PrNi2Si2 (I4/mmm): calculated and measured properties

Volume. Calculations give 15.84 Å³/atom with r2SCAN, 15.66 Å³/atom with PBE, 15.95 Å³/atom with PET-OMat-S (machine-learned potential) and 15.43 Å³/atom with r²SCAN+rVV10. Experiment gives 15.77 Å³/atom (diffraction) and 15.72 Å³/atom (diffraction).

Lattice constant c. Calculations give 9.517 Å with PBE. Experiment gives 9.619 Å (diffraction).